[phonons alone in PBEsol, with the spins held in order, at 300 K] Fe2Co4GaSi in R-3m: phonon-limited electron MFP at 300 K = 19.2 nm, intrinsic (phonon-limited) resistivity ρ at 300 K = 6.47 μΩ cm
[phonons alone in PBEsol, with the spins held in order, at 300 K] Ni7Si in Fm-3m, No. 225: phonon-limited electron MFP at 300 K = 26.1 nm, intrinsic (phonon-limited) resistivity ρ at 300 K = 8.57 μΩ cm
[phonons alone in PBEsol, with the spins held in order, at 300 K] FeCo4Ni7 in P-1: phonon-limited electron MFP at 300 K = 69.3 nm, intrinsic (phonon-limited) resistivity ρ at 300 K = 2.20 μΩ cm
[phonons alone in PBEsol, with the spins held in order, at 300 K] MnFeCo6 in Amm2, No. 38: phonon-limited electron MFP at 300 K = 26.9 nm, intrinsic (phonon-limited) resistivity ρ at 300 K = 7.63 μΩ cm
[phonons alone in PBEsol, with the spins held in order, at 300 K] Gd2Co2Zn in Immm, No. 71: phonon-limited electron MFP at 300 K = 3.4 nm, intrinsic (phonon-limited) resistivity ρ at 300 K = 59.96 μΩ cm
[phonons alone in PBEsol, with the spins held in order, at 300 K] Fe3CoGa in Cm, No. 8: phonon-limited electron MFP at 300 K = 15.0 nm, intrinsic (phonon-limited) resistivity ρ at 300 K = 13.62 μΩ cm
[phonons alone in PBEsol, with the spins held in order, at 300 K] Cr23C6-type Fe23B6 in Fm-3m: phonon-limited electron MFP at 300 K = 2.6 nm, intrinsic (phonon-limited) resistivity ρ at 300 K = 105.29 μΩ cm
[phonons alone in PBEsol, with the spins held in order, at 300 K] Cu2MnTe3 in P2_1/m, No. 11 (remark: relaxed again to a volume 10% smaller than its try's): phonon-limited electron MFP at 300 K = 5.17 nm, intrinsic (phonon-limited) resistivity ρ at 300 K = 63.57 μΩ cm
[phonons alone in PBEsol, with the spins held in order, at 300 K] YCo3Ni2 in P6/mmm, No. 191: phonon-limited electron MFP at 300 K = 15.0 nm, intrinsic (phonon-limited) resistivity ρ at 300 K = 14.31 μΩ cm
[phonons alone in PBEsol, with the spins held in order, at 300 K] manganese tetraboride (MnB4) in Pnnm, No. 58: phonon-limited electron MFP at 300 K = 11.6 nm, intrinsic (phonon-limited) resistivity ρ at 300 K = 35.84 μΩ cm
[phonons alone in PBEsol, with the spins held in order, at 300 K] Fe3Pt4Cu in P4/mmm: phonon-limited electron MFP at 300 K = 29.4 nm, intrinsic (phonon-limited) resistivity ρ at 300 K = 4.67 μΩ cm
[phonons alone in PBEsol, with the spins held in order, at 300 K] Gd2Ru3Al in P6_3/mmc, No. 194: phonon-limited electron MFP at 300 K = 1.5 nm, intrinsic (phonon-limited) resistivity ρ at 300 K = 117.97 μΩ cm
[phonons alone in PBEsol, with the spins held in order, at 300 K] TaMnCo4 in F-43m, No. 216: phonon-limited electron MFP at 300 K = 5.7 nm, intrinsic (phonon-limited) resistivity ρ at 300 K = 32.44 μΩ cm
[phonons alone in PBEsol, with the spins held in order, at 300 K] MnCo2Al4 in R-3m, No. 166: phonon-limited electron MFP at 300 K = 10.4 nm, intrinsic (phonon-limited) resistivity ρ at 300 K = 15.67 μΩ cm
[phonons alone in PBEsol, with the spins held in order, at 300 K] Fe9Ir3B4 in Pm: phonon-limited electron MFP at 300 K = 2.1 nm, intrinsic (phonon-limited) resistivity ρ at 300 K = 110.49 μΩ cm
[phonons alone in PBEsol, with the spins held in order, at 300 K] Fe5Pd in Cmmm, No. 65: phonon-limited electron MFP at 300 K = 38.9 nm, intrinsic (phonon-limited) resistivity ρ at 300 K = 4.39 μΩ cm
[phonons alone in PBEsol, with the spins held in order, at 300 K] C15 GdNi2: phonon-limited electron MFP at 300 K = 10.4 nm, intrinsic (phonon-limited) resistivity ρ at 300 K = 24.62 μΩ cm
[phonons alone in PBEsol, with the spins held in order, at 300 K] Sc2Fe3Al in R-3m, No. 166: phonon-limited electron MFP at 300 K = 2.8 nm, intrinsic (phonon-limited) resistivity ρ at 300 K = 55.32 μΩ cm
[phonons alone in PBEsol, with the spins held in order, at 300 K] Fe2IrSi in F-43m, No. 216: phonon-limited electron MFP at 300 K = 12.5 nm, intrinsic (phonon-limited) resistivity ρ at 300 K = 14.35 μΩ cm
[phonons alone in PBEsol, with the spins held in order, at 300 K] Co3Pd8 in C2/m, No. 12: phonon-limited electron MFP at 300 K = 42.6 nm, intrinsic (phonon-limited) resistivity ρ at 300 K = 5.23 μΩ cm
[phonons alone in PBEsol, with the spins held in order, at 300 K] Fe8Al3 in R-3m: phonon-limited electron MFP at 300 K = 9.6 nm, intrinsic (phonon-limited) resistivity ρ at 300 K = 19.23 μΩ cm
[phonons alone in PBEsol, with the spins held in order, at 300 K] ScFe10Si2 in Immm: phonon-limited electron MFP at 300 K = 3.7 nm, intrinsic (phonon-limited) resistivity ρ at 300 K = 53.95 μΩ cm
[phonons alone in PBEsol, with the spins held in order, at 300 K] FeCo5 in Cmmm, No. 65: phonon-limited electron MFP at 300 K = 60.2 nm, intrinsic (phonon-limited) resistivity ρ at 300 K = 2.66 μΩ cm
[phonons alone in PBEsol, with the spins held in order, at 300 K] Fe4Ni5 in I4/mmm, No. 139: phonon-limited electron MFP at 300 K = 56.4 nm, intrinsic (phonon-limited) resistivity ρ at 300 K = 2.67 μΩ cm
[phonons alone in PBEsol, with the spins held in order, at 300 K] D03-ordered triiron aluminide: phonon-limited electron MFP at 300 K = 10.5 nm, intrinsic (phonon-limited) resistivity ρ at 300 K = 15.96 μΩ cm [observed: resistivity 80 μΩ cm]
[phonons alone in PBEsol, with the spins held in order, at 300 K] Fe13Ga3 in Amm2, No. 38: phonon-limited electron MFP at 300 K = 8.3 nm, intrinsic (phonon-limited) resistivity ρ at 300 K = 27.46 μΩ cm
[phonons alone in PBEsol, with the spins held in order, at 300 K] FeNi15Zn4 in P4/mmm, No. 123: phonon-limited electron MFP at 300 K = 26.4 nm, intrinsic (phonon-limited) resistivity ρ at 300 K = 7.14 μΩ cm
[phonons alone in PBEsol, with the spins held in order, at 300 K] Mn2FeGe3 in Cmmm, No. 65: phonon-limited electron MFP at 300 K = 12.3 nm, intrinsic (phonon-limited) resistivity ρ at 300 K = 12.25 μΩ cm
[phonons alone in PBEsol, with the spins held in order, at 300 K] B2 MnRh: phonon-limited electron MFP at 300 K = 27.9 nm, intrinsic (phonon-limited) resistivity ρ at 300 K = 6.60 μΩ cm
[phonons alone in PBEsol, with the spins held in order, at 300 K] CuAl2-type iron digermanide: phonon-limited electron MFP at 300 K = 10.1 nm, intrinsic (phonon-limited) resistivity ρ at 300 K = 45.41 μΩ cm [observed: resistivity 72 μΩ cm (single crystal, in the basal plane, 295 K, AC resistance bridge)]
[phonons alone in PBEsol, with the spins held in order, at 300 K] MoMn2B4 in Immm: phonon-limited electron MFP at 300 K = 15.1 nm, intrinsic (phonon-limited) resistivity ρ at 300 K = 13.11 μΩ cm